Calculated properties

PET-OMAD-S (machine-learned potential) predicts that orthorhombic cadmium chloride [Pnnm] has a shear modulus (Hill average) of 14.10 GPa, a Young's modulus (Hill average) of 37.29 GPa, a Poisson's ratio (Hill average) of 0.323, a longitudinal speed of sound in a polycrystal of 3.600 km/s, a transverse speed of sound in a polycrystal of 1.842 km/s and an elastic Debye temperature of 211.7 K.
PET-OMAD-S (machine-learned potential) predicts that B2 TiRu [Pm-3m] has a shear modulus (Hill average) of 103.1 GPa, a Young's modulus (Hill average) of 265.0 GPa, an elastic constant C11 of 396.4 GPa, an elastic constant C12 of 110.9 GPa, an elastic constant C44 of 82.69 GPa and a highest zone-centre vibration of the computed cell of 282.3 cm⁻¹.
PET-OMAD-S (machine-learned potential) gives cubic SrPb3Te4 [Pm-3m] a shear modulus (Hill average) of 18.77 GPa, a Young's modulus (Hill average) of 47.79 GPa, a highest zone-centre vibration of the computed cell of 139.6 cm⁻¹, an energy of mixing from SrTe and PbTe in the Fm-3m structure of 5.927 meV/atom, a Poisson's ratio (Hill average) of 0.273 and a longitudinal speed of sound in a polycrystal of 2.851 km/s.
PBEsol gives zinc-blende boron nitride a shear modulus (Hill average) of 389.7 GPa, a Young's modulus (Hill average) of 875.2 GPa, an elastic constant C11 of 792.8 GPa, an elastic constant C12 of 183.9 GPa and an elastic constant C44 of 459.7 GPa. Experimentally, it has a shear modulus of 409 GPa (cubic, isotropic average), a Young's modulus of 850 GPa (cubic, ceramic, 298 K), a C11 of 820 GPa, a C12 of 190 GPa (cubic (c-BN)) and a C44 of 480 GPa (cubic).
PET-OMat-S (machine-learned potential) gives orthorhombic NbWSi4 [Cmmm] a shear modulus (Hill average) of 137.7 GPa, a Young's modulus (Hill average) of 332.6 GPa, a Poisson's ratio (Hill average) of 0.208, a longitudinal speed of sound in a polycrystal of 7.019 km/s, a transverse speed of sound in a polycrystal of 4.264 km/s and an elastic Debye temperature of 579.0 K.
PET-OMat-S (machine-learned potential) predicts that trigonal ordered Hf0.5Ti1.5AlC [P3m1] has a shear modulus (Hill average) of 102.4 GPa, a Young's modulus (Hill average) of 244.7 GPa, an elastic constant C11 of 276.2 GPa, an elastic constant C12 of 66.67 GPa, an elastic constant C13 of 59.25 GPa and an elastic constant C33 of 277.3 GPa.
PET-OMAD-S (machine-learned potential) gives rhombohedral RuGa [R-3m] a shear modulus (Hill average) of 89.59 GPa, a Young's modulus (Hill average) of 234.8 GPa, an elastic constant C11 of 296.9 GPa, an elastic constant C12 of 161.2 GPa, an elastic constant C44 of 108.0 GPa and a Poisson's ratio (Hill average) of 0.310.
PBE gives antifluorite sodium oxide a shear modulus (Hill average) of 30.44 GPa, a Young's modulus (Hill average) of 74.61 GPa, an elastic constant C11 of 102.8 GPa, an elastic constant C12 of 16.57 GPa and an elastic constant C44 of 24.03 GPa.
PET-OMAD-S (machine-learned potential) predicts that rock-salt lanthanum phosphide (8 GPa) has a shear modulus (Hill average) of 20.56 GPa, a Young's modulus (Hill average) of 57.46 GPa, an elastic constant C11 of 227.5 GPa, an elastic constant C12 of 26.50 GPa, an elastic constant C44 of 0.41 GPa and a Poisson's ratio (Hill average) of 0.398.
PET-OMAD-S (machine-learned potential) gives tetragonal ordered RbBr0.5Cl0.5 [P4/mmm] a shear modulus (Hill average) of 7.64 GPa, a Young's modulus (Hill average) of 19.54 GPa, a highest zone-centre vibration of the computed cell of 102.2 cm⁻¹, an energy of mixing from RbCl and RbBr in the Fm-3m structure of 8.014 meV/atom, a Poisson's ratio (Hill average) of 0.280 and a longitudinal speed of sound in a polycrystal of 2.815 km/s.
PBEsol gives tetragonal B2AsSb [P-4m2] (under biaxial strain of +1.2% in the (001) plane) a shear modulus (Hill average) of 100.2 GPa, a Young's modulus (Hill average) of 231.2 GPa, an elastic constant C11 of 249.6 GPa, an elastic constant C12 of 18.64 GPa and an elastic constant C13 of 62.32 GPa.
PBEsol gives tetragonal BaClI [P4/nmm] a shear modulus (Hill average) of 13.26 GPa, a Young's modulus (Hill average) of 34.54 GPa, an elastic constant C11 of 43.79 GPa, an elastic constant C12 of 19.08 GPa and an elastic constant C13 of 22.07 GPa.